MgZn2O3 [P-4m2] / r²SCAN+D3(BJ) / average volume per atom: 11.7 Å3/atom
FeCa₂O₃ [Immm] / r2SCAN (remark: not the ground state) / average volume per atom: 12.4 Å3/atom
Li₄Ge₄AsP₃ [R3m] / r2SCAN / average volume per atom: 19.3 Å3/atom
AgNi₃Ru₂ [P4/mmm] / PBEsol / average volume per atom: 12.4 Å3/atom
Pt₃Ru₆NbTa₂ [C2/m] / r²SCAN+rVV10+SOC / average volume per atom: 14.6 Å3/atom
ThAg₂K₂S₄ [C2/m] / r2SCAN / average volume per atom: 25.3 Å3/atom
Ni3Si [Pm-3m] / GFN1-xTB (tight binding) / average volume per atom: 12.7 Å3/atom
Sc2Sn [P63/mmc] / PBEsol / average volume per atom: 21.8 Å3/atom
AlAuS₂ [P2/c] / HSE06 / average volume per atom: 18.8 Å3/atom
ZnK₂O₂ [Ibam] / SevenNet-0 (machine-learned potential) / average volume per atom: 17.5 Å3/atom
Au₄Rb₃Cs₃I₂ [C2/m] / r2SCAN / average volume per atom: 48.6 Å3/atom
Al₂InSc₂N₅ [C2/m], +2% biaxial strain in the (001) plane / PET-OMat-S (machine-learned potential) / average volume per atom: 10.9 Å3/atom
CoSnO2 [P63/mmc] / PET-OMat-S (machine-learned potential) / average volume per atom: 12.6 Å3/atom
Ni₂PtSi₃ [P4/mmm] / PET-OMat-S (machine-learned potential) / average volume per atom: 12.4 Å3/atom
Ba3Mg2Zn [P4/mmm] / PET-OMAD-S (machine-learned potential) / average volume per atom: 36.5 Å3/atom
AuCuGa2O4 [P-6m2], at 4 GPa / PBEsol+D3(BJ) / average volume per atom: 11.1 Å3/atom
rhodium trifluoride [R3̄c] / r2SCAN / average volume per atom: 11.7 Å3/atom [experiment: volume 11.64 Å³/atom (diffraction)]
SnSi₇ [Amm2], +1.5% uniaxial strain along [001] / r2SCAN / average volume per atom: 21.9 Å3/atom
ZrGeO4 [I41/a], at 15 GPa / PET-OMAD-S (machine-learned potential) / average volume per atom: 9.8 Å3/atom [experiment: ZrGeO4 (I41/a) at ambient pressure: volume 10.41 Å³/atom (diffraction)]
SrBaB₂O₅ [P1] / PBEsol / average volume per atom: 14.4 Å3/atom
BiSrCsBr₆ [P312] / PBEsol / average volume per atom: 43.7 Å3/atom
Cu2SiS2Te [Imm2], at 16 GPa / r2SCAN / average volume per atom: 17.3 Å3/atom
YLa₂Ge [P4/mmm] / PBEsol / average volume per atom: 26.5 Å3/atom
AlInGa2As3Sb [Amm2], +1.5% biaxial strain in the (001) plane / HISS+SOC / average volume per atom: 25.7 Å3/atom